Calculated properties

trigonal GaIn2NSb2 [P3m1, #156] / PET-MAD-S 1.6 (machine-learned potential) / polycrystalline shear modulus in the Voigt-Reuss-Hill approximation 21.78 GPa / VRH Young's modulus 57.98 GPa / elastic stiffness coefficient c11 82.00 GPa / elastic stiffness coefficient c12 41.43 GPa / elastic stiffness coefficient c13 39.86 GPa / elastic stiffness coefficient c33 112.0 GPa
trigonal PtSnS4 [P3m1, #156] / PET-OMat-S+D3(BJ) (machine-learned potential) / polycrystalline shear modulus in the Voigt-Reuss-Hill approximation 27.63 GPa / VRH Young's modulus 68.87 GPa / elastic stiffness coefficient c11 158.1 GPa / elastic stiffness coefficient c12 48.15 GPa / elastic stiffness coefficient c13 17.92 GPa / elastic stiffness coefficient c33 35.69 GPa
trigonal ordered GaTe0.25Se0.25S0.5 [P3m1, #156] / MACE-MPA-0+D3(BJ) (machine-learned potential) / polycrystalline shear modulus in the Voigt-Reuss-Hill approximation 19.83 GPa / VRH Young's modulus 49.58 GPa / elastic stiffness coefficient c11 73.40 GPa / elastic stiffness coefficient c12 22.34 GPa / elastic stiffness coefficient c13 13.77 GPa / elastic stiffness coefficient c33 55.81 GPa
rhombohedral RuBiO3 [R3c, #161] / PET-OMat-S (machine-learned potential) / polycrystalline shear modulus in the Voigt-Reuss-Hill approximation 54.11 GPa / VRH Young's modulus 144.3 GPa / elastic stiffness coefficient c11 267.3 GPa / elastic stiffness coefficient c12 173.0 GPa / elastic stiffness coefficient c13 102.9 GPa / elastic stiffness coefficient c33 137.9 GPa
cassiterite (stannic oxide), initial structure: rutile / PBEsol / polycrystalline shear modulus in the Voigt-Reuss-Hill approximation 88.84 GPa / VRH Young's modulus 231.8 GPa / elastic stiffness coefficient c11 235.8 GPa / elastic stiffness coefficient c12 167.9 GPa / elastic stiffness coefficient c13 150.0 GPa / elastic stiffness coefficient c33 415.6 GPa [measured: shear modulus 101.8 GPa (rutile), Young's modulus 263 GPa (298 K), C11 262 GPa (single crystal, ultrasonic pulse superposition), C12 177.2 GPa (cassiterite (rutile structure), 298 K), C13 155.5 GPa (cassiterite (rutile structure), 298 K), C33 449.6 GPa (cassiterite (rutile structure), 298 K)]
orthorhombic W2O3Te3 [Cmm2, #35] / PET-MAD-S 1.6 (machine-learned potential) (remark: doubtful: it relaxed to a cell whose proportions differ from the given one's by over 8%) / polycrystalline shear modulus in the Voigt-Reuss-Hill approximation 10.37 GPa / VRH Young's modulus 25.95 GPa
Al3InN4 [I4/mmm] / PBEsol / polycrystalline shear modulus in the Voigt-Reuss-Hill approximation 166.3 GPa / VRH Young's modulus 403.5 GPa / elastic stiffness coefficient c11 366.1 GPa / elastic stiffness coefficient c12 163.4 GPa / elastic stiffness coefficient c13 159.5 GPa
tetragonal ordered Sn0.5Ge0.5S [P4/mmm, #123] / PET-OMat-S (machine-learned potential) / polycrystalline shear modulus in the Voigt-Reuss-Hill approximation 27.41 GPa / VRH Young's modulus 69.83 GPa / elastic stiffness coefficient c11 86.17 GPa / elastic stiffness coefficient c12 57.55 GPa / elastic stiffness coefficient c13 10.67 GPa / elastic stiffness coefficient c33 133.2 GPa
cubic Ag2LiGe [Fm-3m, #225], cell parameters taken from LiPd2Ge / SevenNet-l3i5 (machine-learned potential) / polycrystalline shear modulus in the Voigt-Reuss-Hill approximation 29.71 GPa / VRH Young's modulus 84.48 GPa / elastic stiffness coefficient c11 188.6 GPa / elastic stiffness coefficient c12 175.6 GPa / elastic stiffness coefficient c44 70.74 GPa / Poisson's ratio (Voigt–Reuss–Hill average) 0.422
cubic MnRbCsH6 [F-43m, #216] / PET-OMat-S+D3(BJ) (machine-learned potential) / polycrystalline shear modulus in the Voigt-Reuss-Hill approximation 5.52 GPa / VRH Young's modulus 14.68 GPa / elastic stiffness coefficient c11 21.89 GPa / elastic stiffness coefficient c12 10.62 GPa / elastic stiffness coefficient c44 5.44 GPa
orthorhombic ordered Sc2FeIn0.5Al0.5 [Pmmm, #47] / PET-OMat-S (machine-learned potential) / polycrystalline shear modulus in the Voigt-Reuss-Hill approximation 46.89 GPa / VRH Young's modulus 119.4 GPa
rock-salt InP [Fm-3m] / PET-MAD-S 1.6 (machine-learned potential) / polycrystalline shear modulus in the Voigt-Reuss-Hill approximation 49.68 GPa / VRH Young's modulus 123.0 GPa / Poisson's ratio (Voigt–Reuss–Hill average) 0.238 / aggregate compressional wave velocity V_P 4.971 km s⁻¹ / v_t (polycrystal) 2.915 km s⁻¹ / θ_D from elastic constants 350.4 K [measured: InP (F-43m): shear modulus 34 GPa, Poisson's ratio 0.36, longitudinal speed of sound 5.13 km/s, transverse speed of sound 3.1 km/s; InP (zincblende, F-43m): Young's modulus 93.8 GPa (isotropic polycrystal average), Debye temperature 321 K (0 K)]